Computed values

formula; symmetry; experiment; theory; calculated VBM–CBM gap [eV]
CoLiSeS; P3m1, #156; -; HSE06 hybrid DFT; 1.47
KNO₂; P2₁/c, #14; -; HSE06 hybrid DFT; 4.49
RuNbSb half-Heusler; -; -; HSE06 hybrid DFT; 1.02
Ga₂S₃; Cmc2₁, #36; Ga2S3 (Cc): band gap = 3.2 eV; HSE06 hybrid DFT; 3.37
SrCaS2; R-3m; -; HSE06 hybrid DFT; 3.41
AlCuGeSiAs₄; I4̄, #82; -; HSE06 hybrid DFT; 0.97
SnAlSbO₆; P312, #149; -; HSE06 hybrid DFT; 3.22
NaBiS2; P4/nmm; NaBiS2 (alloy, Fm-3m): band gap = 1.4 eV (nanostructure, optical absorption); HSE06 hybrid DFT; 1.20
In₃PS₂; P3m1, #156; -; r2SCAN+rVV10; 0.73
ordered Na₀.₅Li₀.₅BeF₃; P4₃2₁2, #96; -; HSE06 hybrid DFT; 9.60
LiI·H2O; Pmma; -; DD-r2SCANH with spin-orbit coupling; 5.92
CdCuSi₃As₅; P1, #1; -; HSE06 hybrid DFT; 1.32